{"compound": "rutile MoO2", "system": "initially in the rutile phase", "method": "PBE", "volume [Å³/atom]": 11.6, "experimental value": "volume 11.02 Å³/atom (diffraction)"}
{"compound": "NiPtGeSi", "space_group": "#99", "system": "(010) biaxial strain, ε = +1.5%", "method": "PET-OMat-S (machine-learned potential)", "energy relative to the unstrained cell [meV/atom]": 3.013, "mean in-plane stress, positive in tension [GPa]": 2.172}